Computed values

Formula; Symmetry; Functional; Remark; Computed VBM–CBM gap [eV]; experimental value
SSn3; Pmm2, #25; HSE06; -; 0.00; -
Se4SrY2; Pnma, #62; G0W0 with spin-orbit coupling; -; 2.78; -
2H-SnS2; P-3m1; DD-r²SCANH with spin-orbit coupling; -; 2.61; band gap = 2.1 eV (n-type)
GdSiTa; I4/mmm, #139; r2SCAN; -; 0.00; -
Ga2AlTe3; C2/m; evGW0; -; 2.50; -
In6Sn; R-3, #148; r2SCAN; -; 0.00; -
InNV3; Pm-3m, #221; r2SCAN; -; 0.00; -
Y2ZrO5; Pnma; DD-RSH-CAM with spin-orbit coupling; -; 5.68; -
wurtzite MgTe; -; TASK; -; 4.85; band gap = 3.49 eV (β, wurtzite, direct)
NdBiO3; R3c; HSE06; 4f levels left out; 4.41; -
In4Se3; Pnnm; HSE06; -; 0.60; band gap = 0.65 eV (approximate)
Cu6GeO8; R-3m, #166; r²SCAN+U; -; 0.62; -
Ag3Al4; C2/m; r2SCAN; -; 0.00; -
Ca3PbSe4; Pm-3m, #221; HSE06; -; 1.43; -
C4Hf6Pt; Cmcm, #63; r²SCAN+rVV10; -; 0.00; -
ThCu2P2; P-3m1; HSE06; -; 0.55; -
AgGaS4Sn; I-4, #82; HSE06; -; 2.59; -
Zn5Te4Se; Imm2; r²SCAN+rVV10; -; 1.60; -
Li2MgS4Si; Pmn21, #31; HSE06; -; 4.49; -
Al2O4Pb; Ama2, #40; r²SCAN0; -; 6.32; -
antiperovskite NSbSr3; -; HSE06; -; 0.95; band gap = 1.15 eV (powder, diffuse reflectance)
AgZnGaTe3; C2221; DD-r²SCANH with spin-orbit coupling; -; 1.25; -
Se4Yb2Zn; Fd-3m, #227; HSE06; -; 1.21; -
α-C3Mg2; -; HSE06; -; 2.43; -
L12 NbRu3; -; r2SCAN; -; 0.00; NbRu3 (phase not stated): band gap = 0 eV (a metal, no gap)
wurtzite-stannite CdCu2GeS4; -; an optimally tuned hybrid with spin-orbit coupling; -; 1.87; band gap = 2.05 eV (orthorhombic wurtzite-like, quoted from earlier experiment)
HgMg2S5Zn2; I-4m2, #119; r2SCAN; -; 2.13; -
As2Mg2Zn; P3m1, #156; HSE06; -; 1.08; -
Zn2GeSe4; I-4; DD-r²SCANH with spin-orbit coupling; -; 2.16; -
Mo3Ta; Fm-3m, #225; r2SCAN; -; 0.00; -
Sr2CoO3; Immm; HSE06; -; 2.31; -
AgAlSiTe4; I-4; TASK; -; 2.06; -